Calculated properties

Task: estimate the r²SCAN result for ThBi2O4F2 (C2/m).
Answer: calculated minimum direct band gap 3.70 eV

Task: estimate the r²SCAN result for SiO2 (I-43m).
Answer: ρ 1.77 g cm⁻³, E_hull (compound itself excluded from the hull) 16 meV per atom and atomization energy per atom 6.46 eV atom⁻¹
In the lab, SiO2 (hexagonal quartz-like) shows a density of 2.65 g/cm³. In the lab, SiO2 (quartz, P3121) shows a cohesive energy of 1851 kJ/mol (0 K).

Q: What does r2SCAN+rVV10 give for MnZn4Te5 (I-4)?
A: The calculated band gap is 1.9 eV.

Q: What does r²SCAN give for ZnHgBa (P63/mmc) (spin polarization neglected)?
A: The B0 is 34 GPa.

Q: What does HSE06 give for TaBiK2O6 (R-3m)?
A: The calculated band gap is 1.1 eV.

Task: estimate the r²SCAN result for CrB4 (Pnnm).
Answer: G 280.6 GPa and Young's modulus 632 GPa

Q: What does r²SCAN give for InCo4Se4 (Cmmm)?
A: The ρ is 5.59 g cm⁻³, the E_hull (compound itself excluded from the hull) is 151 meV per atom, the atomization energy per atom is 3.70 eV atom⁻¹ and the density of states at the Fermi level is 0.41 per eV per atom.

Task: estimate the r²SCAN result for Na2Sr2Ir2O9 (P321).
Answer: net spin moment 0.0 μB/atom

Task: estimate the r²SCAN result for CrNiLi4N4 (P2/c).
Answer: calculated band gap 0.5 eV

Q: What does r²SCAN give for AgAc2O4 (I4/mmm)?
A: The E_f is -2.7 eV atom⁻¹.

Q: What does r²SCAN give for Cu3PdO4 (P2/m)?
A: The maximum magnetic moment on an individual atom is 0.62 μ_B, the μ_0M_s is 0.13 T, the magnitude of the spin polarisation P at the Fermi energy is 75 % and the FM stabilisation energy against the most favourable competing order is -34 meV per magnetic atom.

Task: estimate the r²SCAN result for TaCsTe2 (P21/m).
Answer: E_f -0.6 eV atom⁻¹

Task: estimate the r2SCAN+U result for WCrO3 (R32).
Answer: cell volume per atom 11 Å³ per atom

Task: estimate the HSE06 result for ThRb2F6 (P-62m).
Answer: calculated minimum direct band gap 8.74 eV, ρ 5.40 g cm⁻³ and E_hull (compound itself excluded from the hull) -20 meV per atom

Q: What does r²SCAN give for AlAgO2 (P63/mmc)?
A: The ρ is 6.29 g cm⁻³, the E_hull (compound itself excluded from the hull) is -59 meV per atom and the atomization energy per atom is 5.22 eV atom⁻¹.

Q: What does r²SCAN give for IrF7 (Aea2)?
A: The net spin moment is 0.0 μB/atom.

Q: What does r²SCAN give for PbLi2O3 (C2/m)?
A: The calculated band gap is 2.1 eV.

Task: estimate the r²SCAN result for TlLiSe2 (P-3m1).
Answer: ρ 6.71 g cm⁻³ and atomization energy per atom 2.80 eV atom⁻¹

Task: estimate the r2SCAN+rVV10 result for BiI3-type FeCl3.
Answer: E_exfol 12.7 meV/Å²

Task: estimate the HSE06 result for LuNaTe2 (I41/amd).
Answer: calculated band gap 1.8 eV

Task: estimate the optB86b-vdW result for PdK2Br4 (P4/mmm).
Answer: net spin moment 0.0 μB/atom

Q: What does PBE give for BiAgSr (P63mc)?
A: The E_f is -0.6 eV atom⁻¹.

Q: What does r²SCAN give for FeBa2P2F (P-4m2)?
A: The maximum magnetic moment on an individual atom is 3.03 μ_B, the μ_0M_s is 0.00 T, the magnitude of the spin polarisation P at the Fermi energy is 0.0 % and the FM stabilisation energy against the most favourable competing order is -311 meV per magnetic atom.

Q: What does r2SCANh give for wolframite NbInO4?
A: The cell volume per atom is 12 Å³ per atom.
Experimentally, NbInO4 (P2/c) has a volume of 11.96 Å³/atom (diffraction).

Task: estimate the r2SCAN+rVV10 result for PaK3Se4 (Cmcm) (remark: the crystal is unstable).
Answer: decomposition energy for Se(s) loss -0.13 eV per Se atom

Task: estimate the PBE result for orthorhombic FeS2.
Answer: B0 150 GPa
In the lab, FeS2 (Pnnm) shows a bulk modulus of 146.5 GPa (marcasite, 298 K, DAC XRD compression).

Task: estimate the r²SCAN result for Ni3Mg5Sb (P1).
Answer: ρ 4.59 g cm⁻³, E_hull (compound itself excluded from the hull) 39 meV per atom, atomization energy per atom 2.99 eV atom⁻¹ and density of states at the Fermi level 0.36 per eV per atom

Q: What does HSE06 give for TaKSe3 (C2221)?
A: The E_f is -1.1 eV atom⁻¹.

Q: What does HSE06 give for tetragonal KBiTi2O6 (P4mm)?
A: The calculated minimum direct band gap is 3.91 eV.
In experiments on K0.5Bi0.5TiO3 (alloy, P4mm), the optical gap is 3.01 eV (ceramic, direct-gap Tauc plot, UV-visible Tauc plot).

Task: estimate the HSE06 result for MgH2 (I41/amd).
Answer: net spin moment 0.0 μB/atom

Task: estimate the r²SCAN result for Pd2NiNaO4 (P42/mmc).
Answer: ρ 6.99 g cm⁻³, atomization energy per atom 4.16 eV atom⁻¹ and density of states at the Fermi level 0.224 per eV per atom

Q: What does PBE give for PO2 (C2)?
A: The calculated band gap is 5.0 eV.